Calculated properties

Compound; Symmetry; Case; Method; Remark; Result; experiment
NbTiO4; #14; -; MACE-MPA-0 (machine-learned potential); -; elastic Debye temperature 566.8 K; -
ZrSe2; #164; +1% uniaxial strain along [1-100]; PBE+D3(BJ); -; "energy relative to the unstrained cell 0.680 meV/atom; uniaxial stress, positive in tension 1.060 GPa"; -
Cd3Zn3S5Se; #8; -; DFT-PBEsol; -; volume 22.3 Å³ per atom; -
Ag5CuSn2; #25; -; PET-OMAD-S (machine-learned potential); -; volume 17.4 Å³ per atom; -
TiSi2O6; #21; -1% biaxial strain in the (001) plane; DFT-PBE; -; "lattice constant a 5.127 Å; lattice constant b 9.398 Å; lattice constant c 5.928 Å; density 2.326 g/cm³; mean distance to the nearest neighbour 1.648 Å; shortest distance from Ti to its first shell of neighbours 1.812 Å"; -
Lu4GdNi19B6; #191; -; PBE+U; -; energy of formation -0.49 eV per atom; -
Sr2AlBiO6; P4/mmm; -; DFT-PBEsol; doubtful; density of states within about 0.2 eV of the Fermi level 0.080 states/eV per atom; -
PbGe4; #119; +2.4% biaxial strain in the (001) plane; DFT-PBEsol; -; "lattice constant a 4.280 Å; lattice constant c 29.30 Å; density 6.159 g/cm³; mean distance to the nearest neighbour 2.560 Å; shortest distance from Pb to its first shell of neighbours 2.700 Å; longest distance from Pb to its first shell of neighbours 2.702 Å"; -
SrMgHfTiO6; #216; -; MACE-MPA-0+D3(BJ) (machine-learned potential); -; energy of formation -3.12 eV per atom; -
RuNiSi4; P4/mmm; -; DFT (LDA); -; energy of formation -0.40 eV per atom; -
Ti4CN3; #65; +1% biaxial strain in the (100) plane; DFT-PBE; -; "density of states within about 0.2 eV of the Fermi level 0.383 states/eV per atom; energy relative to the unstrained cell 3.413 meV/atom; mean in-plane stress, positive in tension 5.637 GPa"; -
tetragonal LaOF; -; -1.2% uniaxial strain along [110]; PBE+D3; -; volume 16.1 Å³ per atom; unstrained LaOF (P4/nmm): volume 16.32 Å³/atom (diffraction)